Computed values

At the HSE06@PBE level, Cd2ZnSSe2 (Cm) (remark: doubtful: the k-mesh, or the interpolation on it, may be too coarse) shows a calculated minimum direct band gap of 1.654 eV.

According to HSE06@PBE, AlAsBN (P-6m2) (-0.5% biaxial strain in the (0001) plane) has a calculated minimum direct band gap of 1.281 eV.

According to hybrid DFT (HSE06), tetragonal BaO<sub>3</sub>Ti (+1.6% uniaxial strain along [001]) has a calculated minimum direct band gap of 3.877 eV. Experiment gives unstrained BaO3Ti (P4mm) a smallest direct gap of 3.05 eV (298 K, optical absorption).

According to hybrid DFT (HSE06), AlInN<sub>3</sub>Sc (P3m1) (+1.5% uniaxial strain along [11-20], other dimensions held) has a calculated minimum direct band gap of 2.887 eV.

According to DFT (PBEsol), ordered RuGe<sub>0.25</sub>Si<sub>0.75</sub> (R3) (+1.5% biaxial strain in the (0001) plane) has a calculated minimum direct band gap of 0.271 eV.

According to BLYP, layered LiCoO2 (R-3m) (-1.5% biaxial strain in the (11-20) plane) has a calculated minimum direct band gap of 0.953 eV.

According to HSE06@PBE, ordered Ga<sub>0.4</sub>Al<sub>0.6</sub>Sb (Cm) has a calculated minimum direct band gap of 1.188 eV.

According to PBE0@PBE, NaNbO<sub>3</sub> (Amm2) has a calculated minimum direct band gap of 5.484 eV. As measured, NaNbO3 (Pbcm) has a smallest direct gap of 4.45 eV (295 K, spectroscopic ellipsometry).

According to hybrid DFT (HSE06), zinc-blende CdTe (F-43m) (+1% uniaxial strain along [111], other dimensions held) has a calculated minimum direct band gap of 1.350 eV. Measurements on unstrained CdTe (F-43m) find a band gap of 1.45 eV (bulk).

At the DFT (r2SCAN) level, Au<sub>3</sub>KS<sub>2</sub> (C2/m) shows a calculated minimum direct band gap of 1.516 eV.

According to HSE06@PBE, ordered Mg<sub>0.75</sub>Zn<sub>0.25</sub>O (Cmmm) (-2% biaxial strain in the (001) plane) has a calculated minimum direct band gap of 5.583 eV.

According to DFT (LDA), GeHf5N8 (I-4) has a calculated minimum direct band gap of 1.647 eV.

According to HSE06@PBE, ordered Zn<sub>0.5</sub>Hg<sub>0.5</sub>S (P3m1) has a calculated minimum direct band gap of 1.304 eV.

According to HSE06@PBE, BaBiNaO<sub>6</sub>Zr (F-43m) (+1.2% biaxial strain in the (001) plane) has a calculated minimum direct band gap of 2.664 eV.

According to HSEsol, a two-dimensional structure of ordered Hf<sub>0.5</sub>Zr<sub>0.5</sub>Se<sub>2</sub> (+2.4% uniaxial strain in its plane, at right angles to a shortest lattice vector, other dimensions held) has a calculated minimum direct band gap of 1.125 eV.

According to HSE06@PBE, Ge<sub>6</sub>Se<sub>5</sub>Sn<sub>2</sub>Te<sub>3</sub> (Pm) has a calculated minimum direct band gap of 0.911 eV.